SrFe2As2 (I4/mmm): theory against experiment

Lattice constant c
- calculated, LDA: 11.06 Å
- calculated, r2SCAN+D4: 12.59 Å
- calculated, PBE0: 13.02 Å
- calculated, PBEsol: 11.27 Å
- calculated, revPBE: 12.35 Å
- calculated, r2SCAN: 12.66 Å
- calculated, rVV10: 12.32 Å
- calculated, r2SCAN+D3: 12.53 Å
- calculated, BEEF-vdW: 12.38 Å
- calculated, HSE06+D3: 12.67 Å
- calculated, revPBE+D3: 11.8 Å
- calculated, PBE: 12.18 Å
- calculated, HSE06: 13.01 Å
- calculated, vdW-DF-cx: 11.9 Å
- measured: 12.317 Å

Bulk modulus
- calculated, r2SCAN: 61 GPa
- measured: 63.63 GPa (powder, 295 K, synchrotron X-ray diffraction in helium)

Volume
- calculated, PBEsol: 17.39 Å³/atom
- calculated, vdW-DF3-opt2: 18.24 Å³/atom
- calculated, revTPSS: 18.46 Å³/atom
- calculated, BLYP: 20.35 Å³/atom
- calculated, PBE: 18.95 Å³/atom
- calculated, B3LYP: 21.6 Å³/atom
- calculated, vdW-DF-cx: 17.93 Å³/atom
- calculated, AM05: 17.35 Å³/atom
- calculated, r2SCAN+D3: 19.53 Å³/atom
- calculated, LDA: 16.76 Å³/atom
- calculated, r2SCAN+D4: 19.72 Å³/atom
- calculated, HSE06: 20.75 Å³/atom
- calculated, r2SCAN: 19.99 Å³/atom
- calculated, PBE0: 20.73 Å³/atom
- measured: 19.04 Å³/atom (diffraction)